Calculated properties

CaZn2As2 (P-3m1) | r²SCAN+rVV10 | magnetic moment: 0.00 μB per atom
Co1 Ni2 Ti1 (Amm2) | r²SCAN+DMFT at 600 K with a fixed double counting | DMFT magnetic-ion character of the band-edge states (lesser of the two edge values, 0 if there is no gap or a broad band defines it): 0.00 % | DMFT average long-lived local moment per Co atom: 0.30 μ_B
BaSiSe3 (C2/m) | HSE06 hybrid DFT | theoretical band gap: 2.98 eV
Cu₂MnAl Heusler alloy(111) surface (Fm3̄m) | r2SCAN meta-GGA | surface formation energy: 1.83 J m-2
Cu3 K3 P2 (R3̄m) | HSE06 hybrid DFT | theoretical minimum direct band gap: 2.08 eV
Al1 O2 Tl1 (Fd3̄m) | AFQMC on cohesion (with the RPA's size correction) | AFQMC cohesive energy: 5.14 eV atom⁻¹ | relative correlation contribution to the cohesive energy: 35.5 %
Ge1 P2 S6 (R3) | HSE06 hybrid DFT | theoretical band gap: 1.79 eV
Ni3In (Pm-3m), compare: mixture | RPBE | V0 (RPBE): 13.52 Å³ per atom | RPBE formation energy: -0.029 eV atom⁻¹ | largest atomic magnetic moment calculated with the RPBE functional: 0.28 μ_B [measured: Ni3In (P63/mmc): formation enthalpy = -47.1 kJ/mol, or -0.122 eV per atom (at 298 K)]
cubic spinel cobalt ferrite | derived from the RPA on the spins' coupling (on r²SCAN+U's orbitals) | RPA stabilization energy of the lowest antiferro- or ferrimagnetic order over FM: 86 meV per magnetic atom
In1 Se2 Sm4(023) surface (Cmcm) | r²SCAN+rVV10 | surface formation energy: 0.99 J m-2
S4 Sn1 Zn2 (I4̄2m) | the Wannier-Mott model (on r²SCAN's masses and permittivity) (remark: by the Wannier-Mott model) | first singlet exciton binding energy using G0W0 levels: 0.0804 eV
CaPd3 (Pm-3m) | r2SCAN meta-GGA | average volume per atom: 17.1 Å³ per atom
B2 Nb1 Ni1 (Pnma) | r2SCAN meta-GGA | G: 188 GPa | Young's modulus (Y): 463 GPa
N9 Sc1 Ti9 (P1̄) | r2SCAN meta-GGA | calculated density: 5.19 g/cc | decomposition energy (negative if stable): 18 meV/atom | crystal binding energy relative to isolated atoms: 6.60 eV atom⁻¹ | density of states at the Fermi energy: 0.40 per eV per atom
Ti2CuGa (P4/mmm) | r²SCAN+DMFT at 600 K with a fixed double counting, paramagnetic | DMFT bandgap Eg in the PM phase: 0.0 eV | ratio of the DMFT effective mass to the band mass: 1.40 | Sommerfeld constant per formula unit calculated within DMFT: 16.0 mJ/(mol K²) | largest single-axis instantaneous local moment from dynamical mean-field theory: 1.64 μ_B | largest long-lived local moment of the paramagnet along a single axis from dynamical mean-field theory: 0.37 μ_B
Li1 Sc1 Sn2 (Cmcm) | r2SCAN meta-GGA | average volume per atom: 22.1 Å³ per atom